DFT results

formula; symmetry; theory; electron-phonon coupling λ; measured
MnP-type WP; Pnma; linear response in PBEsol; 0.44; electron–phonon coupling constant = 0.453 (single crystal, by McMillan's formula, McMillan formula)